MgZnO₂(11-20) surface [No. 156], t_film = 9.8 Å
functional: DFT (PBEsol)
electron affinity: 3.67 eV

alpha-GeSe [Pnma], sheet, 3 layers
functional: HSE06@PBE
electron affinity: 3.43 eV
expt.: GeSe (Pnma): electron affinity 4.27 eV (ionisation energy less the band gap)

GaAl₂As₃(100) surface [No. 119], t_film = 4.0 Å
functional: DFT-LDA
electron affinity: 3.82 eV

AlInO3 [R3c], (11-20) surface, 10.3 Å film
functional: HSE06@PBE
electron affinity: 4.41 eV

SnSSe [No. 12], free-standing 2D crystal, thickness 1 layer
functional: r2SCAN+rVV10
electron affinity: 5.22 eV

Cs₂HfS₃(010) surface [No. 11], t_film = 7.7 Å
functional: HSE06@PBE
electron affinity: 1.36 eV

GeHfO₃, free-standing 2D crystal
functional: MS2
electron affinity: 3.01 eV

Bi₃SbSe₆, free-standing 2D crystal
functional: DFT-LDA
electron affinity: 5.28 eV

CdO, (001)-oriented slab, ca. 12 Å thick, outermost cadmium exchanged for strontium
functional: hybrid DFT (HSE06)
electron affinity: 1.95 eV

W₂MoS₅Se [No. 8], free-standing 2D crystal, thickness 1 layer
functional: PBE+D3(BJ)
remark: doubtful
electron affinity: 3.71 eV

SnSiGe₂(11-20) surface [No. 160], film thickness: 6.2 Å, termination: H
functional: DFT (PBEsol)
electron affinity: 3.42 eV

diamond cubic Si(001) surface [No. 227], film thickness: 13.7 Å, termination: H
functional: vdW-DF-cx
electron affinity: 3.96 eV